{"compound": "titanium nitride (TiN)", "system": "pressurized to 3 GPa", "method": "PET-OMAD-S (machine-learned potential)", "volume [Å³/atom]": 9.2, "experiment": "TiN (Fm-3m) at ambient pressure: volume 9.49 Å³/atom (diffraction)"}
{"compound": "ordered WSe1.5Te0.5", "system": "ultrathin sheet, in-plane εxx = εyy = -2%", "method": "PBE", "energy relative to the unstrained cell [meV/atom]": 11.62, "mean in-plane stress, positive in tension [N/m]": -2.844}
{"compound": "WRe", "space_group": "Pm-3m, #221", "system": "pressurized to 16 GPa", "method": "r2SCAN", "density of states within about 0.2 eV of the Fermi level [states/eV per atom]": 0.733, "mean Fermi velocity [10⁵ m/s]": 7.037}
{"compound": "HfWMo2N4", "space_group": "P2/m", "method": "PBE", "density of states within about 0.2 eV of the Fermi level [states/eV per atom]": 0.452, "shear modulus (Hill average) [GPa]": 198.8, "Young's modulus (Hill average) [GPa]": 495.7, "Poisson's ratio (Hill average)": 0.247, "longitudinal speed of sound in a polycrystal [km/s]": 7.016, "transverse speed of sound in a polycrystal [km/s]": 4.069}
{"compound": "aluminum nitride (AlN)", "system": "+0.8% strain applied along the [11-20] axis", "method": "PBE", "volume [Å³/atom]": 10.8, "experiment": "unstrained AlN (P63mc): volume 10.43 Å³/atom (diffraction)"}
{"compound": "Mg4STe3", "space_group": "P-4m2", "system": "+1.5% biaxial strain in the (001) plane", "method": "PBEsol", "energy relative to the unstrained cell [meV/atom]": 1.151, "mean in-plane stress, positive in tension [GPa]": 0.426}
{"compound": "Tl2Au2SnS4", "space_group": "Ibam, #72", "method": "PBE", "hole mass (harmonic mean over directions) [m_e]": 1.484}
{"compound": "ordered Cs0.5Rb0.5Cl4", "space_group": "Pc, #7", "method": "LDA", "volume [Å³/atom]": 27.0}
{"compound": "In3Ag5O4", "space_group": "C2/m, #12", "system": "pressurized to 6 GPa", "method": "PBEsol", "longest distance from O to its first shell of neighbours [Å]": 2.163, "change in volume [%]": -7.703}
{"compound": "Cu2InAlO4", "space_group": "P-3m1", "system": "+1.2% uniaxial strain along [1-100]", "method": "r2SCAN", "volume [Å³/atom]": 11.8}
{"compound": "TaW2MoN4", "space_group": "P-3m1, #164", "method": "rSCAN", "remark": "doubtful: it includes the strain energy of another functional's geometry", "formation energy [eV/atom]": -0.57}
{"compound": "delafossite YCuO2", "space_group": "R-3m", "system": "+1% uniaxial strain along [0001], other dimensions held", "method": "SevenNet-0 (machine-learned potential)", "lowest optical phonon at the zone centre (negative if imaginary) [cm⁻¹]": 118.4}